Task: estimate the HSE06+D3(BJ) result for a neutral Ge interstitial in SnGeS2Se2 (P3m1) (24-atom cell, chemical potentials of the pure elements) (remark: doubtful: it includes the strain energy of another functional's geometry).
Answer: formation energy -0.24 eV

Q: What does PBEsol give for RuLiRbF6 (P312)?
A: The magnetic moment per atom is 0.22 μ_B/atom.

Task: estimate the HISS result for the (100) facet of GaNi2AgF8 (Cmmm) (film thickness 10.0 Å).
Answer: CBM depth below vacuum 3.83 eV

Task: estimate the r²SCAN+rVV10 result for O substituting for S in TiS (P-6m2) (1 in 18).
Answer: energy of substitution -0.64 eV

Task: estimate the HSE06 result for Ba2SnTe3 (P-3m1).
Answer: computed min. direct gap 1.955 eV

Task: estimate the BEEF-vdW result for the (11-20) surface of Zr2NiAsP (P63/mmc) (7.6 Å film).
Answer: density of electronic states g(E) within roughly 0.2 eV on either side of the Fermi level 0.678 states/eV per atom

Q: What does r2SCAN give for a two-dimensional structure of VMo2Se5Te (Cm) (1-layer slab) (remark: doubtful: it includes the strain energy of another functional's geometry)?
A: The formation enthalpy is -0.66 eV atom⁻¹.

Q: What does PBEsol give for InAl5Co8Mn2 (P2/m)?
A: The computed band gap is 0.00 eV.

Q: What does r2SCAN give for Mn4PtPd2Co2 (C2/m)?
A: The magnetic moment per atom is 2.14 μ_B/atom.

Q: What does HSE06 give for ZnIr2Se4 (I41/amd)?
A: The computed max. energy gap near E_F is 1.651 eV and the computed HOMO-LUMO energy gap ΔE_HL is 1.651 eV.

Q: What does PET-OMAD-S (machine-learned potential) give for a neutral Ca interstitial in Au6La5Ca (C2/m) (24-atom cell, chemical potentials of the pure elements)?
A: The formation energy is 1.89 eV.

Task: estimate the r2SCAN result for the (110) facet of Ni3Co2Fe3 (P4mm) (film thickness 6.9 Å).
Answer: surface energy 2.47 J/m²

Q: What does r²SCAN+rVV10 give for the (0001) facet of NiFe3 (R-3m) (film thickness 5.7 Å)?
A: The surface energy is 2.95 J/m².

Task: estimate the PBEsol result for In3Rh7 (P-1).
Answer: density of electronic states g(E) within roughly 0.4 eV on either side of the Fermi level 1.111 states/eV per atom

Q: What does PBEsol give for Al6Fe6Cu3Mn (C2)?
A: The magnetic moment per atom is 0.19 μ_B/atom.

Q: What does r2SCAN give for P incorporated on the O sublattice (site 4 of 4) in haradaite (VSrSi2O7) (1-in-28 replacement)?
A: The total magnetic moment per cell is 3 μB and the largest single-site spin moment (m_max) is 0.780 μB.

Task: estimate the HSE06 result for Ga3In3PAs5 (Cm).
Answer: formation enthalpy -0.38 eV atom⁻¹

Q: What does TM give for Mg8CaSrGe6 (I4/mmm) (remark: doubtful: the cell isn't fully relaxed)?
A: The density of electronic states g(E) within roughly 0.4 eV on either side of the Fermi level is 0.205 states/eV per atom and the mixing energy relative to SrMg4Ge3 and CaMg4Ge3 in the P4/mmm structure is 1.548 meV/atom.

Q: What does MVS give for the (100) facet of Al4InAs3Sb2 (C2) (film thickness 9.4 Å)?
A: The CBM depth below vacuum is 4.37 eV.

Task: estimate the HSE06 result for Fe incorporated on the In sublattice in CuAu-ordered InCuS2 (P-4m2) (1-in-8 replacement).
Answer: computed max. energy gap near E_F 1.241 eV, computed HOMO-LUMO energy gap ΔE_HL 1.241 eV, total magnetic moment per cell 5 μB and largest single-site spin moment (m_max) 3.879 μB
Measurements on undoped InCuS2 (chalcopyrite, I-42d) find a band gap of 1.53 eV (single crystal, 300 K, spectroscopic ellipsometry).

Task: estimate the HSE06 result for Bi2In2S2SeTe3 (Imm2).
Answer: computed band gap 0.00 eV

Task: estimate the PBEsol result for the (100) facet of AmOCl (P4/nmm) (film thickness 9.9 Å).
Answer: largest single-site spin moment (m_max) 5.370 μB

Q: What does r2SCAN give for a sheet of Na2TcI6 (R-3) (3 layers)?
A: The density of electronic states g(E) within roughly 0.2 eV on either side of the Fermi level is 1.190 states/eV per atom.

Q: What does PET-MAD-S 1.6 (machine-learned potential) give for Ag2ZnAsSe4 (I-4)?
A: The formation enthalpy is -0.24 eV atom⁻¹.